Task: estimate the DFT-LDA result for Cs2TlCl3 [Immm, No. 71] (remark: doubtful).
Answer: hole effective mass (harmonic mean over directions) 1.429 m_e

Task: estimate the hybrid DFT (HSE06) result for Ag2CdGeS3Se [Cm, No. 8] (remark: doubtful: two programs disagree under PBEsol).
Answer: hole effective mass (harmonic mean over directions) 0.422 m_e

Task: estimate the DFT (r2SCAN) result for CsICl6 [R-3, No. 148] (biaxial ε_∥ = -4.5%, (0001) plane) (remark: doubtful: two programs disagree under PBEsol).
Answer: hole effective mass (harmonic mean over directions) 4.533 m_e and energy difference ΔE with respect to the unstrained lattice 13.30 meV/atom

Task: estimate the SCAN+rVV10 result for In7GaSe4S4 [P3m1, No. 156].
Answer: hole effective mass (harmonic mean over directions) 0.367 m_e

In experiments on WSe2 (2H (Bernal-stacked) bilayer, P63/mmc), the hole mass is 0.38 m_e (few layers, 2 layers, scanning SET compressibility).
Q: What does r²SCAN+rVV10 give for tungsten diselenide (WSe2) [P-6m2, No. 187] (under +1.8% shear between [11-20] and [1-100])?
A: The hole effective mass (harmonic mean over directions) is 0.919 m_e, the energy difference ΔE with respect to the unstrained lattice is 1.670 meV/atom and the σ_shear is 1.391 GPa.

Task: estimate the DFT (r2SCAN) result for ordered Ga0.5Al0.5P [Cm, No. 8].
Answer: hole effective mass (harmonic mean over directions) 0.368 m_e

Q: What does DFT-LDA give for a 2D sheet of Mo2S2SeTe (remark: doubtful)?
A: The hole effective mass (harmonic mean over directions) is 0.726 m_e.

Q: What does rev-vdW-DF2 give for Mg2ZnCdO4 [P1, No. 1] (P1-ordered) (remark: doubtful)?
A: The hole effective mass (harmonic mean over directions) is 1.302 m_e.

Q: What does optB88-vdW give for digallium pentatelluride (Ga2Te5) [I4/m, No. 87]?
A: The hole effective mass (harmonic mean over directions) is 0.464 m_e.

Task: estimate the DFT (r2SCAN) result for Na2SiSe3 [P21/c].
Answer: hole effective mass (harmonic mean over directions) 2.510 m_e

Q: What does r²SCAN+rVV10 give for Tl2MnSiS4 [I-42m, No. 121] (remark: doubtful)?
A: The hole effective mass (harmonic mean over directions) is 2.260 m_e.

Q: What does mBEEF give for Y4GaAlN6 [C2/m, No. 12] (lattice fixed to that of Y4GaScN6)?
A: The hole effective mass (harmonic mean over directions) is 0.489 m_e.

Task: estimate the DFT (r2SCAN) result for LiSb3O4Br2 [Amm2, No. 38].
Answer: hole effective mass (harmonic mean over directions) 0.893 m_e

Q: What does AM05 give for Na2ScH5 [P4/mmm, No. 123]?
A: The hole effective mass (harmonic mean over directions) is 0.859 m_e.

Q: What does rVV10 give for hafnium molybdate (HfMo2O8) [P-3m1, No. 164] (remark: doubtful: it relaxed to a cell whose proportions differ from the given one's by over 8%)?
A: The hole effective mass (harmonic mean over directions) is 2.905 m_e, the elastic modulus C11 is 65.30 GPa, the elastic modulus C12 is 123.8 GPa, the elastic modulus C13 is 23.91 GPa and the elastic modulus C33 is 13.13 GPa.

Q: What does rev-vdW-DF2 give for HfTiSnS6 [Cm]?
A: The hole effective mass (harmonic mean over directions) is 0.749 m_e.

Task: estimate the DFT (r2SCAN) result for ordered In0.2Sc0.8N [I4/m, No. 87] (biaxial ε_∥ = +1.5%, (001) plane).
Answer: hole effective mass (harmonic mean over directions) 0.448 m_e, energy difference ΔE with respect to the unstrained lattice 6.035 meV/atom and mean biaxial stress (tension positive) 5.608 GPa

Task: estimate the hybrid DFT (HSE06) result for Sn2Zn5S7 [R3m, No. 160] (remark: doubtful: the gap is so narrow that the bands may be inverted).
Answer: hole effective mass (harmonic mean over directions) 2.366 m_e

Task: estimate the DFT (r2SCAN) result for ordered Mg0.875Cd0.125O [R-3m, No. 166].
Answer: hole effective mass (harmonic mean over directions) 4.723 m_e

Task: estimate the DFT (r2SCAN) result for rhombohedral BiFeO3 [R3c] (-1% biaxial strain in the (11-20) plane) (remark: doubtful).
Answer: hole effective mass (harmonic mean over directions) 1.699 m_e

Q: What does DFT (PBEsol) give for Mg4Mo3WN8 [Imm2, No. 44] (biaxial ε_∥ = -3%, (001) plane)?
A: The hole effective mass (harmonic mean over directions) is 0.351 m_e, the energy difference ΔE with respect to the unstrained lattice is 34.77 meV/atom and the mean biaxial stress (tension positive) is -20.14 GPa.

Task: estimate the rVV10 result for C4H4Cl2 [P-1, No. 2] (remark: doubtful).
Answer: hole effective mass (harmonic mean over directions) 3.183 m_e

Task: estimate the hybrid DFT (HSE06) result for MgScNO [Pbcm, No. 57] (pressure: 3 GPa) (remark: doubtful).
Answer: hole effective mass (harmonic mean over directions) 0.493 m_e

Task: estimate the rVV10 result for C6H6Br2N2O [P-1] (remark: doubtful).
Answer: hole effective mass (harmonic mean over directions) 3.542 m_e